compound	symmetry	system	method	remark	volume [Å³/atom]	measured
Ba2Ca8ZnCd	I4/mmm	-	r²SCAN+SOC	-	40	-
Hf1 Ni2 Si2	I4/mmm	at 15 GPa	PET-MAD-S 1.6 (machine-learned potential)	-	12	-
Nb3Co2Cu	P-3m1	-	DFT (PBEsol)	-	14	-
Ag1 Cl6 Lu1 Rb2	Fm-3m	-	DFT (PBEsol)	-	28	-
Ta1 W1	P21/m	-	DFT (r2SCAN)	-	17	-
Hg2 S5 Sn2 Zn1	I-4m2	-	MACE-MPA-0 (machine-learned potential)	-	28	-
Cs1 F6 Fr1 Pb2	Fm-3m	-1.6% isotropic strain within the (111) plane	DFT (PBEsol)	-	22	-
Hg1 S2 Sn1	P-3m1	-	DFT (PBEsol)	-	25	-
InGa5BAs7	R3m	-	DFT-LDA	-	22	-
Pb1 S2 Sn1	R-3m	+1.5% isotropic strain within the (0001) plane	CHGNet 0.3.0 (machine-learned potential)	-	26	-
O6 Ru2 Sr1	P-31m	+0.8% isotropic strain within the (10-10) plane	DFT (r2SCAN)	-	14	-
MoNiAl2	Fm-3m	+1% biaxial strain in the (001) plane	DFT (PBEsol)	-	13	-
Ag1 Ga3 Sr1	Fmm2	-	DFT (r2SCAN)	-	21	-
C1 Na1	Immm	-	DFT (r2SCAN)	-	18	volume 18.05 Å³/atom (diffraction)
Se2 Sn1	I-42d	ε_[110] = -4.5%, uniaxial	vdW-DF2	doubtful: it relaxed to a cell whose proportions differ from the given one's by over 8%	34	unstrained Se2 Sn1 (P-3m1): volume 25.73 Å³/atom (diffraction)
K1 Li1 Te2 Zn1	P3m1	-	SCAN0	-	29	-
As1 Ba1 Ru1	P4/nmm	-1% isotropic strain within the (001) plane	DFT (r2SCAN)	-	29	-
Ga7 N1 P6	I-4m2	-	PET-OMAD-S (machine-learned potential)	-	19	-
Al1 Cu4 Ga1 S6	Cm	-1.2% isotropic strain within the (001) plane	r²SCAN+D4	-	18	-
Al3 Ga1 S3 Se3	R3	-	SevenNet-l3i5 (machine-learned potential)	-	20	-
Fe1 P1 V1	P63/mmc	-	OFR2	-	11	-
Ni1 Sb1 Zn1	F-43m	-	rev-vdW-DF2	-	17	-
YAu2Si2	I4/mmm	-	DFT (PBEsol)	-	18	-
Zr2SnSe6	P-3m1	-	HSE06+D3(BJ)	-	24	-
Cd2 S3 Te2 Zn3	R3m	-	DFT (r2SCAN)	-	25	-
Ag2 Mg1 Se4 Sn1	P-42m	ε_[001] = +3%, uniaxial	DFT (r2SCAN)	-	28	-
Al2 Co2 Si1	P-3m1	-	MACE-MPA-0 (machine-learned potential)	-	13	-
Cd1 Mg5 S3 Se3	Pmm2	-	DFT-LDA	-	19	-
Ca1 Nb1 O3	R-3c	-	DFT (PBEsol)	-	12	-
Au1 O2 Pd1	R-3m	-	hybrid DFT (HSE06)	-	14	-
Hf1 O6 Sc1 Ta1	P42nm	-	r²SCAN+D3(BJ)-ATM	-	12	-
Au1 H2 K1	Immm	-	hybrid DFT (HSE06)	-	19	-